PBEsol run on Ti2Mg3O7 (Cmc2_1, #36), -1.2% biaxial strain in the (001) plane finished: largest Ti–ligand distance in the first coordination shell = 2.046 angstrom, strain perpendicular to the (001) plane = 0.833 %
r2SCAN run on NbTiZr2C2Si2 (Pmm2, #25), -0.8% biaxial strain in the (010) plane finished: largest C–ligand distance in the first coordination shell = 2.407 angstrom, strain perpendicular to the (010) plane = 0.327 %
PBE run on alpha-SrSi2 finished: v_L (polycrystal) = 5.476 km s⁻¹, polycrystalline transverse sound velocity = 3.039 km s⁻¹, Θ_D (elastic) = 352.4 K [measured: Debye temperature 380 K (polycrystal, from elastic constants, quoted from Hashimoto et al.)]
PBE+D3(BJ) run on TiS3 (P2_1/m, #11), -1.5% biaxial strain in the (001) plane finished: average volume per atom = 17.3 Å³ per atom [measured: unstrained TiS3 (P21/m): volume 18.12 Å³/atom (293 K, diffraction)]
AM05 run on TaTiSiGe (Pmmm, #47), -4.5% biaxial strain in the (001) plane finished: calculated band gap E_g = 0.00 eV
optB88-vdW run on ZrSi (Cmmm, #65) finished: calculated band gap E_g = 0.00 eV [measured: ZrSi (B27, Pnma): band gap 0 eV (metallic, no gap)]
PET-OMat-S (machine-learned potential) run on double perovskite RuLa2LiO6, +0.75% biaxial strain in the (100) plane (remark: not the ground state) finished: average volume per atom = 12.7 Å³ per atom [measured: unstrained RuLa2LiO6 (P21/c): volume 12.20 Å³/atom (diffraction)]
PBE run on Rh2CoO4 (Fd-3m, #227), at 6 GPa finished: average volume per atom = 10.8 Å³ per atom
PBEsol run on GeHfO4 (P2_1/m, #11), -1.5% uniaxial strain along [100] finished: energy difference ΔE with respect to the unstrained lattice = 0.688 meV/atom, axial stress under uniaxial loading (tensile positive) = -0.502 GPa
PBEsol run on fluorite-type CoSi2 (Fm-3m), -0.8% biaxial strain in the (001) plane finished: density of states within about 0.2 eV of the Fermi energy = 0.338 states/eV per atom, mean Fermi velocity ⟨v_F⟩ = 7.514 10⁵ m/s, energy difference ΔE with respect to the unstrained lattice = 1.019 meV/atom, average of the two in-plane principal stresses (tension taken as positive) = -1.664 GPa
PBE+D3(BJ) run on Ga2TeSe (R3m, #160) finished: density ρ = 5.283 g/cm^3, average distance from each atom to its closest neighbor = 2.513 angstrom, lattice parameter a = 3.938 angstrom, c lattice constant = 24.30 angstrom, ⟨d_NN⟩ (Ga site, 4-fold coordination) = 2.548 angstrom
LDA run on Pb2Si (Imm2, #44), +1.5% uniaxial strain along [100] finished: average volume per atom = 32.8 Å³ per atom
LDA run on TiLi4O4 (Cmcm, #63), -0.5% uniaxial strain along [001] (remark: doubtful: the k-points may have missed a band edge, or a crossing of bands) finished: effective mass of electrons = 4.77 m0
MEAM (force field) run on wurtzite AlN, -1.6% uniaxial strain along [0001] finished: lowest zone-center optical phonon frequency (negative if imaginary) = 208.4 cm-1
rev-vdW-DF2 run on InBN2 (P-6m2, #187) finished: density ρ = 4.409 g/cm^3, average distance from each atom to its closest neighbor = 1.878 angstrom, lattice parameter a = 3.254 angstrom, c lattice constant = 6.312 angstrom, ⟨d_NN⟩ (In site, 3-fold coordination) = 1.878 angstrom
GW (G0W0@PBE) run on half-Heusler NiHfSi, at 16 GPa finished: calculated band gap E_g = 1.39 eV